DFT results

Q: What does DFT (PBEsol) give for cubic Rb2S (under an applied pressure of 4 GPa)?
A: The Voigt-Reuss-Hill Poisson ratio ν_VRH is 0.398, the polycrystalline P-wave velocity is 3.542 km s⁻¹, the aggregate shear-wave velocity VS is 1.458 km s⁻¹ and the elastic Debye temperature θD is 154.6 K.

Q: What does GW (G₀W₀@LDA) give for Na2 Te1 [Fm-3m, #225]?
A: The theoretical band-gap energy is 3.3 eV.

Task: estimate the DFT (PBEsol) result for C4 Cs3 Pd2 Rb1 [Cm, #8].
Answer: Voigt–Reuss–Hill shear modulus 13.34 GPa, VRH-averaged elastic modulus E 35.29 GPa, maximum zone-centre vibrational frequency of the computational cell 1826 1/cm, E_mix (ref. Rb2PdC2 and Cs2PdC2, both P-3m1) 2.794 meV per atom, Voigt-Reuss-Hill Poisson ratio ν_VRH 0.323 and polycrystalline P-wave velocity 3.382 km s⁻¹

Task: estimate the optB88-vdW result for SrAlSi [P-6m2].
Answer: N(E) within ~0.2 eV of EF 0.413 states/eV per atom and average band velocity magnitude at EF 5.804 10⁵ m/s

Task: estimate the DFT (PBE) result for Al1 Sb1 (under an applied pressure of 4 GPa).
Answer: average volume per atom 28 Å³/atom
As measured, Al1 Sb1 (F-43m) at ambient pressure has a volume of 28.86 Å³/atom (diffraction).

Q: What does PET-MAD-S 1.6 (machine-learned potential) give for Ag1 Ga1 Sn1 [R3m, #160]?
A: The softest optical mode frequency at q = 0 (negative if unstable) is 32.42 1/cm.

Task: estimate the DFT (PBEsol) result for Al1 N2 Sc1 [R-3m, #166] (remark: without LO-TO splitting).
Answer: ω_max(Γ) 681 1/cm

Q: What does MACE-MPA-0 (machine-learned potential) give for Al2 Cu1 Rh1 [P4/mmm, #123]?
A: The softest optical mode frequency at q = 0 (negative if unstable) is 83.29 1/cm.